Computed values

1. Hf1 Li1 Mg1 (space group P4/nmm): r²SCAN average volume per atom 21.3 Å³/atom
2. Ni27 Sb20 Sm12 (space group P-6): r²SCAN+rVV10 average volume per atom 18.8 Å³/atom
3. Bi3 Nb1 O7 (space group P-1): HSE average volume per atom 14.9 Å³/atom
4. Ni6 O8 Si1 (space group Fm-3m): r²SCAN average volume per atom 9.4 Å³/atom
5. Ir2 Li2 Ni1 Zn1 (space group Cm): r²SCAN average volume per atom 12.9 Å³/atom
6. SiPF7 (space group P1): r²SCAN+rVV10 average volume per atom 14.7 Å³/atom
7. In1 Li1 N4 Si2 (space group I-4): r²SCAN average volume per atom 10.8 Å³/atom
8. Co1 Ga3 (space group P42/mnm): r²SCAN average volume per atom 15.3 Å³/atom [experiment: volume = 15.60 Å³/atom (diffraction)]
9. Be1 Pd1 Se2 (space group P-4m2): r²SCAN average volume per atom 19.5 Å³/atom
10. Cs2 Pb1 Si1 (space group P-42c): r²SCAN average volume per atom 45.5 Å³/atom
11. Ba3 Na1 O2 (space group Pmmn): r²SCAN average volume per atom 41.1 Å³/atom
12. Ca2N (space group Pbcn): r²SCAN+rVV10 average volume per atom 20.8 Å³/atom [experiment: Ca2N (R-3m): volume = 24.02 Å³/atom (298 K, diffraction)]